Computed values

According to MACE-MPA-0 (machine-learned potential), W2Ti2GeSi7 (P4mm) has a formation enthalpy of -0.35 eV per atom.
At the GAM level, orthorhombic TiIr (Cmmm) (+1.5% isotropic strain within the (001) plane) shows a volume of 15.3 A^3/atom. Measurements on unstrained TiIr (P4/mmm) find a volume of 14.74 Å³/atom (diffraction).
According to PET-MAD-S 1.6+D3(BJ) (machine-learned potential), ZnHg3Te4 (P-43m) has a formation enthalpy of -0.28 eV per atom.
At the PET-OMAD-S+D3(BJ) (machine-learned potential) level, rhombohedral B<sub>7</sub>P<sub>2</sub>As<sub>3</sub>Sb<sub>2</sub> (R3m) shows a bulk elastic modulus of 135 GPa.
According to r2SCAN+D3(BJ), rhombohedral ZnAl<sub>2</sub>S<sub>4</sub> (R-3m) has a calculated bandgap of 1.88 eV. Measurements on ZnAl2S4 (layered hexagonal) find a band gap of 4.36 eV.
At the SevenNet-l3i5+D3(BJ) (machine-learned potential) level, TiP2O6F2 (P-3m1) (-1.5% biaxial strain in the (0001) plane) shows an E<sub>strain</sub> of 4.236 meV per atom and a half-trace of the in-plane stress tensor (compression negative) of -3.488 GPa.
At the r²SCAN level, MoTeS4 (P2/m) (+3% biaxial strain in the (100) plane) shows a magnetization M of 0.33 Bohr magnetons per atom.
According to PET-OMAD-S (machine-learned potential), triclinic BaSr<sub>3</sub>N<sub>4</sub>Cl<sub>2</sub> (P1) has a polycrystalline shear wave velocity of 2.253 km s⁻¹ and a θ<sub>D</sub>^el of 274.5 K.